First-principles data

When a neutral O vacancy defect (Vac_O) (site 3 of 4) in MgO₃Zn₂ (No. 164) (periodic cell with 48 atoms) is calculated with hybrid DFT (HSE06), the calculated largest gap near E_F is 1.497 eV and the calculated energy of the lowest unoccupied state relative to the highest occupied state is 1.497 eV. When MgO3Zn2 (alloy, P63mc) is measured, the band gap is 3.99 eV (film, optical transmission).